According to r2SCAN, Zn2Si2As3P [C2] has a static k value of 12.3. According to r2SCAN and r2SCAN+rVV10, KRe2O4F7 [P2/c] has a static k value of 5.2. According to r2SCAN, monoclinic wolframite ScNbO4 has a static k value of 25.1. According to PBEsol+U, CsAgF3 [I4/mcm] has a static k value of 9.9. At the r2SCAN level, NaAs [P21/c] shows a static k value of 13.0. At the r2SCAN level, PtSnO4 [I41md] shows a static k value of 11.8. At the r2SCAN level, Ag3SbS4 [Pmn21] shows a static k value of 10.5. At the r2SCAN level, LaRh(BO3)2 [R-3] shows a static k value of 13.1. At the r2SCAN level, Ca2InAlS5 [Cmc21] shows a static k value of 16.1. In experiments on Ba2ZnGe2O7 (P-421m), the static permittivity is 9 (polycrystal, microwave dielectric measurement). According to r2SCAN, melilite-type Ba2ZnGe2O7 has a static k value of 9.0. At the r2SCAN level, K3Cu3P2 [R-3m] shows a static k value of 10.9. At the r2SCAN and HSE06 level, Gd(IO3)3 [P21/c] shows a static k value of 9.0. According to r2SCAN, CaAl2S4 [Cccm] has a static k value of 9.8. Experiment gives BaZrS3 (distorted perovskite (GdFeO3 type), Pnma) a static permittivity of 80 (single crystal, impedance spectroscopy). According to r2SCAN and r2SCAN+rVV10, cubic perovskite BaZrS3 has a static k value of 228.0. At the r2SCAN+U and HSE06 level, In2MoSbO8 [Cmmm] shows a static k value of 18.4. According to r2SCAN and r2SCAN+rVV10, HgBeTe2 [Cm] has a static k value of 14.5.